rock salt potassium fluoride, no spin by r²SCAN+rVV10 → volume 18.4 Å3/atom; vs measured: KF (Fm-3m): volume 19.11 Å³/atom (diffraction)
mercuric molybdate (HgMoO4) [I41/a, no. 88] by HSEsol → volume 12.6 Å3/atom; vs measured: HgMoO4 (C2/c): volume 13.58 Å³/atom (diffraction)
Na4Ag3Cl7 [R-3m, no. 166] by r²SCAN+rVV10 → volume 21.2 Å3/atom
SmAu4In [F-43m, no. 216] by r2SCAN meta-GGA → volume 20.5 Å3/atom
Cs4NiFe3O8 [P-4, no. 81] by r2SCAN meta-GGA → volume 18.2 Å3/atom
Rb2PdUO5 [P4/mmm, no. 123] by r²SCAN+rVV10 → volume 16.0 Å3/atom
Ba2EuBiO6 [R-3, no. 148] by HSE06 hybrid DFT → volume 16.1 Å3/atom
Ag5Pb2O6 [C2/m] by r2SCAN meta-GGA → volume 15.7 Å3/atom; vs measured: Ag5Pb2O6 (P-31m): volume 15.03 Å³/atom (diffraction)
Hf2Fe3Co3B4 [P6/mmm, no. 191], no spin by r2SCAN meta-GGA → volume 10.1 Å3/atom
Cs2V4O11 [Pmm2, no. 25] by r²SCAN+rVV10 → volume 16.6 Å3/atom
Pt2CuAl [P4/mmm, no. 123] by r2SCAN meta-GGA → volume 13.8 Å3/atom
NdSmO3 [Ibca, no. 73] by r2SCAN meta-GGA → volume 16.8 Å3/atom
Fe3CrO6 [Cm, no. 8] by r²SCAN+U → volume 11.0 Å3/atom
Y6NiI10 [P-1] by DFT (PBE) → volume 38.7 Å3/atom; vs measured: volume 36.06 Å³/atom (293 K, diffraction)
Os2SbPTe2 [P21, no. 4], no spin by DFT (PBE) → volume 21.2 Å3/atom
Cs3V7O16 [R3m, no. 160] by r²SCAN+U → volume 19.2 Å3/atom
hexagonal gadolinium trihydroxide by r²SCAN+rVV10 → volume 8.8 Å3/atom; vs measured: volume 9.00 Å³/atom (diffraction)
AsTeI [C2/m, no. 12] by r²SCAN+rVV10 → volume 31.9 Å3/atom
Na11Ni5O16 [Cm] by r²SCAN+U → volume 10.2 Å3/atom
BaLa2CuO5 [P4/mbm, no. 127] by DFT (PBE) → volume 15.5 Å3/atom
beryllium aluminium oxide (BeAl2O4) [P-3m1, no. 164] by PBE0 → volume 8.2 Å3/atom; vs measured: BeAl2O4 (Pnma): volume 8.14 Å³/atom (diffraction)
olivine lithium manganese(II) phosphate by r²SCAN+U → volume 10.8 Å3/atom; vs measured: volume 10.81 Å³/atom (diffraction)
Mg3MnN [Pm-3m, no. 221] by r2SCAN meta-GGA → volume 15.9 Å3/atom
Os2MnGa [Fm-3m, no. 225] by r2SCAN meta-GGA → volume 13.4 Å3/atom